MgZnAsF in P3m1 (at 4 GPa) was studied in PBE+D3(BJ)-ATM, where its volume equals 18.9 Å³/atom.
NaBa2LaTi4O12 in P-42m (on the lattice of NaPb2LaTi4O12) was studied in PBE0, where its computed E$_{gap}$ equals 3.99 eV.
Within PBEsol, LaYAl$_2$O$_6$ (lanthanum yttrium aluminum oxide) in R32 (-1% biaxial strain in the (10-10) plane) (remark: doubtful: the cells may differ in a second way, such as a distortion that only some of them made, so their differences needn't come from the stated change) is found to have an electron band mass of 0.90 mₑ.
HfWVC2 in R3m was studied in PET-OMat-S (machine-learned potential) (remark: without LO-TO splitting), where its highest-frequency Γ mode without LO–TO splitting equals 656 cm⁻¹.
WMoSe$_2$Te$_2$ in Imm2 (+3% uniaxial strain along [001], other dimensions held) was studied in PBE+D3(BJ), where its nearest-neighbor distance averaged over all atoms equals 2.603 angstrom, its minimum first-shell coordination distance d$_{min}$ of W equals 2.548 angstrom and its longest W–neighbour distance in the first coordination sphere equals 2.741 angstrom.
Within PBEsol, spinel Mg$_2$GeO$_4$ (+2% biaxial strain in the (110) plane) is found to have a softest optical mode frequency at q = 0 (negative if unstable) of 190.2 cm⁻¹, an ε$_∞$ (isotropic average) of 3.426 and a n$_∞$ (orientational average) of 1.851. In experiments on unstrained Mg2GeO4 (Fd-3m), the refractive index is 1.769 (powder, at 589 nm, grain immersion in white light).
Within PET-OMat-S (machine-learned potential), HfZr$_3$O$_8$ (hafnium zirconium oxide) in Amm2 (+5.4% shear strain between [001] and [010]) is found to have a strain energy of 1.538 meV atom⁻¹ and a τ of 0.705 GPa.
HfSnS$_2$Se$_2$ in C2 was studied in GLLB-SC, where its electron band mass equals 0.59 mₑ.
intermetallic PdNiSn$_2$ in Pmc2$_1$ was studied in r2SCAN, where its heat of formation equals -0.32 eV/atom.
CePbSc$_2$O$_6$ (cerium lead scandium oxide) in R32 was studied in PBE (remark: doubtful), where its electron band mass equals 7.30 mₑ.
cubic perovskite BaNbO$_3$ in Pm-3m was studied in PBE, where its Poisson's ratio (Hill) equals 0.268, its v$_L$ (polycrystal) equals 6.677 km/s, its speed of sound (shear waves, polycrystal) equals 3.762 km/s and its θ$_D$ from the mean sound velocity equals 516.0 K.
Within PBE, α-FeSi$_2$ (+1.5% uniaxial strain along [100], other dimensions held) (remark: doubtful: differences from other cells or methods may come from unequal k-meshes, smearings or other settings) is found to have a softest optical mode frequency at q = 0 (negative if unstable) of 217.2 cm⁻¹.